Formula; Space group; System; expt.; Method; Remark; Result
KLaO2; P63/mmc; Sr substituting for K, 1 in 8; -; HSE; -; "calculated widest gap near the Fermi level 4.912 eV; calculated gap between filled and empty levels 0.000 eV"
beta-Y2Si2O7; C2/m; -; -; GW (G₀W₀@HSE06); -; "calculated widest gap near the Fermi level 7.508 eV; calculated gap between filled and empty levels 7.508 eV"
LiInS2; Pna21; neutral Li-on-In antisite, 32-atom cell; undoped LiInS2 (Pna21): band gap 3.56 eV (295 K, optical transmittance); r²SCAN; -; "calculated widest gap near the Fermi level 2.489 eV; calculated gap between filled and empty levels 0.000 eV"
Ga8TeSe6S; P3m1; neutral Ga monovacancy (V_Ga) (site 6 of 8), 48-atom cell; -; r2SCAN+D3(BJ); -; "calculated widest gap near the Fermi level 0.540 eV; calculated gap between filled and empty levels 0.000 eV"
MgZnGa4O8; C2/m; neutral O self-interstitial (O_i), 28-atom cell; undoped Zn0.5Mg0.5Ga2O4 (alloy, spinel, Fd-3m): optical gap 4.75 eV (single crystal, 298 K, direct, from α² extrapolation, optical absorption); HISS; -; "calculated widest gap near the Fermi level 4.840 eV; calculated gap between filled and empty levels 4.840 eV"
In2GaSe3; C2/m; Pb on the Ga site (Pb_Ga), 1 in 6; -; r2SCAN+D3(BJ); -; "calculated widest gap near the Fermi level 0.662 eV; calculated gap between filled and empty levels 0.000 eV"
GaAl5Sb6; R3; -; -; HSE; -; "calculated widest gap near the Fermi level 1.407 eV; calculated gap between filled and empty levels 1.407 eV"
orthorhombic CaTiO3; Pnma; -; band gap 3.5 eV (powder); HLE16; -; "calculated widest gap near the Fermi level 2.318 eV; calculated gap between filled and empty levels 2.318 eV"
B-Nb2O5; -; Y on the Nb site (Y_Nb), 12.5% Y; undoped Nb2O5 (U3O8 type): band gap 3.3 eV; DSH; doubtful: the cells may be in different spin or electronic states, so their differences needn't come from the stated change; "calculated widest gap near the Fermi level 1.823 eV; calculated gap between filled and empty levels 1.520 eV"
CaAl4O7; C2/c; Fe substituting for Al (site 2 of 2), 1 in 16; -; HISS; -; "calculated widest gap near the Fermi level 5.727 eV; calculated gap between filled and empty levels 5.727 eV; net spin moment of the cell 5 μB; largest spin moment on one atom 4.017 μB"
Cs2SrMgBr6; Fm-3m; -; -; WC; -; "calculated widest gap near the Fermi level 3.927 eV; calculated gap between filled and empty levels 3.927 eV"
4H-SnS2; -; Pd on the Sn site (Pd_Sn), 1 in 8; undoped SnS2 (4-layer polytype, P63mc): band gap 2.22 eV (optical absorption); ωB97X; -; "calculated widest gap near the Fermi level 6.010 eV; calculated gap between filled and empty levels 6.010 eV"
ScZn3GaO6; R3m; neutral Zn monovacancy (V_Zn) (site 3 of 3), 33-atom cell; -; DD-RSH-CAM; doubtful; calculated widest gap near the Fermi level 2.305 eV
high-pressure delta-V2O5; -; N on the O site (N_O) (site 1 of 3), 10% N; undoped V2O5 (Pmmn): band gap 2.23 eV; HSE; doubtful: the cells may differ in a second way, such as a distortion that only some of them made, so their differences needn't come from the stated change; "calculated widest gap near the Fermi level 1.198 eV; calculated gap between filled and empty levels 1.198 eV"
Rb2TeO4; I4/mmm; -; -; r²SCAN; -; "calculated widest gap near the Fermi level 1.828 eV; calculated gap between filled and empty levels 1.828 eV"
Ba4Ta2O9; P63/m; Cd on the Ta site (Cd_Ta), 1 in 4; -; HSE; -; "calculated widest gap near the Fermi level 2.925 eV; calculated gap between filled and empty levels 0.470 eV; net spin moment of the cell 3 μB; largest spin moment on one atom 0.540 μB"